First-principles data

[DFT-LDA] Ru3Cu4Al3 in Pm, #6, pressure: 5 GPa: cell volume per atom = 12 Å3/atom
[GGA-PBE] CrNiB3 in Cmcm, #63: maximum atom-resolved spin moment = 1.180 Bohr magnetons
[PET-OMat-S (machine-learned potential)] WPd2NiSi2 in P3m1: formation energy from the elements = -0.2 eV atom⁻¹
[GGA-PBE] Zr4InAlC2 in P-6m2: crystallographic density D_x = 6.131 g cm⁻³, mean nearest-neighbor separation = 2.504 Å, cell length a = 3.342 Å, length of lattice vector c = 14.86 Å, mean distance between the indium site and the 12 closest atoms = 3.272 Å
[DFT-LDA] NbSnS4, freestanding sheet, +0.75% in-plane uniaxial strain perpendicular to the shortest lattice vector: work function φ = 5.9 eV
[rev-vdW-DF2] WSnTe4 in P3m1, at 1.5 GPa: relative volume variation = -4.217 %
[HSE06@PBE] Sn2GeSiO8 in Cmm2, #35, biaxially strained by +1% in the (001) plane: calculated smallest direct gap = 2.858 eV
[DFT-LDA] Y6InGaN8 in C2/m, +0.8% uniaxial strain along [010]: cell length a = 21.46 Å, lattice constant b = 3.399 Å, length of lattice vector c = 5.819 Å, crystallographic density D_x = 6.519 g cm⁻³, mean nearest-neighbor separation = 2.328 Å, d_min(In–first shell) = 2.299 Å
[r²SCAN] Mg2SnCdSe4 in P4/mmm, #123: D(E) averaged from about 0.2 eV below to about 0.2 eV above E_F = 0.073 states/eV per atom
[GGA-PBE] alpha-gallium sesquioxide in R-3c, #167: cell volume per atom = 10 Å3/atom; vs lab value: Ga2O3 (C2/m): volume = 10.44 Å³/atom (273 K, diffraction)
[PBE+D3(BJ)] Ag2ZnIn2S5 in P3m1, #156: D(E) averaged from about 0.4 eV below to about 0.4 eV above E_F = 0.307 states/eV per atom
[PET-MAD-S 1.6 (machine-learned potential)] Ir2Au2Ga3Al3 in Pm, #6: lowest zone-center optical phonon frequency (negative if imaginary) = 58.45 cm-1
[GGA-PBE] Ba2YCu3O8 in P4/mmm, -2% biaxial strain in the (001) plane: D(E) averaged from about 0.4 eV below to about 0.4 eV above E_F = 0.492 states/eV per atom, half-trace of the in-plane stress tensor (compression negative) = -6.578 GPa
[HSEsol] Ba2TiSnO6 in Amm2, +0.8% uniaxial strain along [001]: calculated smallest direct gap = 4.133 eV
[GGA-PBEsol] Co2NiAg in I4/mmm, #139: D(E) averaged from about 0.2 eV below to about 0.2 eV above E_F = 1.308 states/eV per atom, mean magnitude of the group velocity on the Fermi surface = 2.545 10⁵ m/s, spin polarization near the Fermi level = -77.08 %, maximum atom-resolved spin moment = 1.707 Bohr magnetons
[GGA-PBE] CdSn2O5 in Cmcm: cell volume per atom = 15 Å3/atom
[GFN1-xTB (tight binding)] Ga3AlP3As in Amm2, #38, -2.4% strain applied along the [100] axis: E_strained − E_unstrained = 4.075 meV atom⁻¹, uniaxial tensile stress (negative in compression) = -2.484 GPa
[GGA-PBE] InGe2TaO6 in P4/mmm, #123: calculated smallest direct gap = 1.635 eV
[vdW-DF-cx] Hf2ZrS6 in R-3, #148, biaxially strained by -1% in the (0001) plane: calculated smallest direct gap = 1.352 eV
[r²SCAN] cadmium diiodide (CdI2), freestanding sheet (remark: doubtful): hole effective mass m_h* harmonically averaged over directions = 0.721 mₑ
[GGA-PBEsol] KFeHf2O6 in Amm2 (remark: not the ground state): formation energy from the elements = -2.5 eV atom⁻¹
[r²SCAN+rVV10] ZrTiSi2 in P21/m, #11, biaxially strained by +3% in the (100) plane: D(E) averaged from about 0.2 eV below to about 0.2 eV above E_F = 0.266 states/eV per atom
[GGA-PBE] CdZn3O4 in Pm, on the lattice of MgZn3O4: calculated electronic band gap = 0.4 eV; vs lab value: CdZn3O4 (alloy, P63mc): band gap = 2.46 eV (film, near-band-edge luminescence)
[GGA-PBE] HfTiN2 in P-6m2: D(E) averaged from about 0.2 eV below to about 0.2 eV above E_F = 0.600 states/eV per atom, spin polarization near the Fermi level = 17.29 %, maximum atom-resolved spin moment = 0.361 Bohr magnetons